Simulation summary

## dipotassium pentaselenide [C2/m, #12]
DFT-PBEsol results
mean atomic volume: 28 Å^3/atom

## L12 TaCo3 [Pm-3m], -1.5% uniaxial strain along [111]
PET-OMAD-S (machine-learned potential) results
mean atomic volume: 11 Å^3/atom
expt.: unstrained TaCo3 (Pm-3m): volume = 12.36 Å³/atom (diffraction)

## Rb2Si2Se5 [C2/c, #15]
DFT-r2SCAN results
mean atomic volume: 33 Å^3/atom

## Ti3Pt2Cu2Al [Pmm2]
PET-OMat-S (machine-learned potential) results
mean atomic volume: 15 Å^3/atom

## CaCrCoC2 [I-4m2, #119], 120° spin spiral
rVV10 results
mean atomic volume: 12 Å^3/atom

## Ta4Os2NiPdSn4 [I-4, #82]
r2SCAN+rVV10 results
mean atomic volume: 19 Å^3/atom

## VRh2 [I4/mmm, #139]
AM05 results
mean atomic volume: 13 Å^3/atom

## Ti2FeRuCo2Al2 [P-4m2, #115]
MS-B86bl results
mean atomic volume: 13 Å^3/atom